Computed values

Formula  Space group  Case  measured  Functional  Remark  Ionization energy [eV]
GeSi2N4  P2_1/m  (010) facet, slab thickness = 4.4 Å  -  DFT (PBEsol)  -  5.95
Cd2SSe  P3m1  (11-20) facet, slab thickness = 4.3 Å  -  hybrid DFT (HSE06)  -  6.63
Sb8Se6Te5S  -  sheet  -  DFT (PBE)  doubtful  4.47
HfTiO4  I-4m2  (100) facet, slab thickness = 7.8 Å  -  DFT (r2SCAN)  -  7.13
HgSe  -  (110)-oriented film, thickness ~9 Å, S replacing the outermost Se atoms  -  DFT (PBEsol)  -  5.51
HfO2  Pca2_1  (100) facet, slab thickness = 5.2 Å  -  DFT (r2SCAN)  doubtful: a label or description may not fit the structure that was computed  7.75
α-MgH2  P42/mnm  (001) surface, 4.5 Å film  -  DFT (PBEsol)  -  4.94
hexagonal diamond (C)  -  (10-11) facet, hydrogen-terminated film, 4.8 Å thick  -  WC  -  3.94
WSeTe  P-3m1  sheet, 4 layers  -  SCAN  -  4.20
MgHg4Te5  I-4m2  (100) facet, slab thickness = 4.6 Å  -  DFT (PBEsol)  -  5.16
HfZrS3Te  Cm  two-dimensional (2D) nanosheet, 2 monolayers  -  DFT (r2SCAN)  doubtful  5.18
Y2ScGaN4  R3m  (11-20) facet, slab thickness = 6.6 Å  -  r2SCAN+rVV10  -  3.48
BaSnS2  P2_1/c  (010) facet, slab thickness = 12.1 Å  -  HSE06@PBE  -  4.29
InAlO3  R3c  (11-20) surface, 7.8 Å film  -  hybrid DFT (HSE06)  -  7.52
NaSnP  P63mc  (11-20) surface, 5.9 Å film  -  TPSS  -  4.18
β-Ge3N4  P63/m  (0001) surface, 7.8 Å film  -  HSE06@PBE  -  6.78
BiSb3Te6  Cm  two-dimensional (2D) nanosheet, 1 ML  -  PBE+D3(BJ)  -  4.29
In2PAs  R3m  (11-20) surface, 4.2 Å film  -  PBEsol+D3  -  5.26
InAl4P3As2  R3m  (11-20) facet, slab thickness = 8.0 Å  -  LAK  -  5.88
SrCd2Sb2  P-3m1  (11-20) facet, slab thickness = 4.8 Å  -  DFT (PBE)  -  4.47
HAlO2  -  two-dimensional (2D) nanosheet  -  hybrid DFT (HSE06)  -  6.93
MgCdZnO3  Cm  (010) facet, slab thickness = 6.6 Å  -  DFT (PBE)  -  5.65
ZnPbO2  -  two-dimensional (2D) nanosheet  -  AM05  doubtful  3.49
ullmannite-type PdSbS  P213  (001) surface, 12.5 Å film  -  r2SCAN+rVV10  -  5.01
MgCd3SSe3  R3m  (11-20) facet, slab thickness = 6.4 Å  -  RPBE  -  5.68
chalcopyrite CuGaSe2  I-42d  (110) surface, 5.9 Å film  -  DFT (PBE)  -  5.18
Sr2SeS  P4/mmm  (110) surface, 6.2 Å film  -  PBE+D3(BJ)  -  4.56
zinc-blende ZnSe  F-43m  (110) surface, 12.2 Å film  ionisation energy = 6.82 eV ((110) face)  DFT (PBE)  -  5.70
BaCa2S3  P-3m1  (11-20) facet, slab thickness = 6.2 Å  -  HSE06@PBE  -  4.52
MgZn4O5  I-4  (100) surface, 7.2 Å film  -  DFT (PBE)  -  5.76
Pb3SnO4  Pmm2  sheet, 1 layer  -  DFT-LDA  doubtful  5.12
zinc blende HgS  -  (110) facet, slab thickness = 12.5 Å  HgS (phase not stated): ionisation energy = 5.9 eV (photoelectric threshold)  HSE03  -  5.95